crystal & space group & case & expt. & method & remark & result \\
\hline
KTaO$_{3}$ & #221 & uniaxial strain ∥ [111]: -2% & unstrained KTaO3 (Pm-3m): volume = 12.69 Å³/atom (298 K, diffraction) & DFT-PBEsol & - & average volume per atom 12.6 Å^3/atom \\
LuCo & #11 & - & - & DFT (LDA) & - & calculated band-gap energy 0.00 eV \\
InGaMo2O8 & P-3m1 & - & - & DFT-PBEsol & - & elastic constant C$_{33}$ 38.18 GPa; elastic constant C$_{44}$ 16.42 GPa; VRH Poisson's ratio 0.283; speed of sound (longitudinal, polycrystalline) 4.151 km/s; isotropic aggregate V$_{S}$ 2.282 km/s; θ$_{D}$^el 297.2 K \\
Hf2Bi & I4/mmm & - & - & DFT-HSE06 & - & lowest zone-center optical phonon frequency (negative if imaginary) 53.30 cm^-1 \\
BaSr3SiGe3 & Pmm2 & - & - & r²SCAN+SOC & - & density of states within about 0.2 eV of the Fermi energy 0.280 states/eV per atom \\
LiAg$_{4}$F$_{5}$ & #87 & - & - & r²SCAN+D3(BJ)-ATM & - & calculated band-gap energy 0.59 eV \\
AlGaN2 & R3m & - & - & DFT-r2SCAN & without LO-TO splitting & top zone-centre optical mode 801 cm^-1 \\
NaOsF$_{6}$ & #148 & - & - & AM05 & - & highest spin moment of any atom 2.162 μ_B \\
ScV$_{2}$Ga$_{4}$ & #139 & - & - & DFT (LDA) & - & average volume per atom 14.7 Å^3/atom \\
Cs$_{2}$HfBrI$_{5}$ & #107 & - & - & DFT-r2SCAN & - & one-third of the trace of the high-frequency dielectric tensor 3.645; directionally averaged long-wavelength refractive index 1.909; birefringence (n$_{e}$ − n$_{o}$) -0.040 \\
RuPt$_{2}$Au & #123 & - & - & optPBE-vdW & - & formation energy 0.04 eV per atom \\
VPO5 & P4/nmm & - & VPO5 (phase not stated): formation enthalpy = -1658.5 kJ/mol (298 K) & BEEF-vdW & - & formation energy -2.26 eV per atom \\
SrCaZr$_{2}$N$_{4}$ & #99 & - & - & DFT-r2SCAN & - & average volume per atom 16.5 Å^3/atom \\
Ca4PI5 & C2/m & - & - & DFT-PBEsol & - & average volume per atom 34.4 Å^3/atom \\
Ba$_{2}$SiO$_{4}$ & #11 & - & - & OFR2 & - & calculated band-gap energy 4.83 eV \\
ordered ZrSe$_{1.5}$Te$_{0.5}$ & #187 & - & - & rVV10 & without LO-TO splitting & top zone-centre optical mode 237 cm^-1 \\
Fe$_{2}$Ni$_{2}$Ga & #166 & - & - & DFT-r2SCAN & - & crystallographic density D$_{x}$ 8.520 g/cc; average nearest-neighbour interatomic distance 2.452 Å; lattice constant a 3.997 Å; cell length c 12.63 Å; average distance from the Ga site to its 8 nearest neighbors 2.477 Å \\
baddeleyite-type NbNO & #14 & (010) biaxial strain, ε$_{∥}$ = +1.5%, ε$_{⊥}$ = 0 & - & r²SCAN+D3(BJ) & - & energy difference ΔE with respect to the unstrained lattice 8.525 meV per atom; mean in-plane stress (negative in compression) 8.249 GPa \\
Ca3YLu2Ir6 & Cmmm & - & - & DFT-r2SCAN & - & crystallographic density D$_{x}$ 12.31 g/cc; average nearest-neighbour interatomic distance 2.880 Å; lattice constant a 4.776 Å; b 14.34 Å; cell length c 6.747 Å; average distance from the Ir site to its 14 nearest neighbors 3.119 Å \\
Cs$_{2}$Bi$_{2}$O$_{5}$ & #1 & -2.25% strain along [100], no Poisson relaxation & - & BEEF-vdW & - & energy difference ΔE with respect to the unstrained lattice 3.397 meV per atom; stress along the uniaxial loading direction (positive for tension) -1.780 GPa \\
Ti$_{4}$Fe & #87 & under 3 GPa & - & DFT-r2SCAN & - & average volume per atom 15.0 Å^3/atom \\
Zr$_{3}$Sc$_{3}$Ru$_{2}$Au$_{4}$ & #139 & - & - & DFT-r2SCAN & - & bulk modulus B 143 GPa \\
ZrNb$_{5}$C$_{6}$ & #123 & - & - & DFT-r2SCAN & - & average volume per atom 11.5 Å^3/atom \\
LaYTl$_{2}$S$_{4}$ & #10 & (001) biaxial strain, ε$_{∥}$ = +2.4%, ε$_{⊥}$ = 0 & - & DFT-r2SCAN & - & energy difference ΔE with respect to the unstrained lattice 10.88 meV per atom; mean in-plane stress (negative in compression) 2.496 GPa \\